Simulation summary

In experiments on Al0.5Ga0.5N (alloy, P63mc), the electron mobility is 33.6 cm²/(V s) (film, doped, 1.4e+18 carriers per cm³, 295 K, Hall mobility, van der Pauw Hall effect). Calculations on GaAlN2 [P4/mmm] (-0.75% uniaxial strain along [110]) with PBEsol on HSE06 bands+SOC yield a mean mobility of electrons over crystal directions at 300 K of 985.5 cm2/V·s, a μn (∥ stress, 300 K) of 910.7 cm2/V·s and a mean transverse electron mobility (⊥ to the loading axis, 300 K) of 1023 cm2/V·s. Experimentally, LiI (P63mc) has an optical gap of 6.12 eV (film, exciton spectrum). With HSE06@PBE, we obtain for lithium iodide [P6_3mc] ([11-20], [0001] shear strain component = +1.5%) a calculated energy gap of 5.29 eV. Experiment gives Rb (Im-3m) at ambient pressure a volume of 88.70 Å³/atom (90 K, diffraction). Calculations on bcc rubidium (under 4 GPa) with PET-OMAD-S (machine-learned potential) yield an atomic volume of 48.3 Å3/atom. In the lab, CdTe (F-43m) at ambient pressure shows a bulk modulus of 42.1 GPa. Calculations on cadmium telluride (under 6 GPa) with DFT-PBEsol yield a bulk modulus B0 of 68 GPa.